orthorhombic TiTe (titanium monotelluride) [Pnma], (110) surface, 9.7 Å film
functional: HISS+SOC
remark: doubtful
theoretical band gap: 0.4 eV

(001) scheelite-type calcium molybdate surface [I4_1/a], 11.3 Å film
functional: rev-vdW-DF2
theoretical band gap: 3.3 eV
measured: bulk CaMoO4 (tetragonal scheelite, I41/a): band gap 4.5 eV (single crystal, optical absorption)

Bi2SSe2 [R3m], sheet, 2 layers
functional: r²SCAN+rVV10
theoretical band gap: 0.8 eV

NdP5 [P21/m], (001) surface, 10.4 Å film
functional: PBEsol
remark: doubtful: the result may owe much to the strain of another method's geometry
theoretical band gap: 0.0 eV

monoclinic IrInO4 [P2/c]
functional: HISS+SOC
remark: doubtful
theoretical band gap: 1.7 eV

triclinic In2GaAlN2P2 [P1]
functional: PBEsol
remark: doubtful: it relaxed to a cell whose proportions differ from the given one's by over 8%
theoretical band gap: 0.0 eV

(001) monoclinic Pt2AuZn6 surface [C2/m], 15.7 Å film
functional: HSE06
theoretical band gap: 0.0 eV

tetragonal Rb2MgI4 [I4/mmm]
functional: HSE06
theoretical band gap: 3.5 eV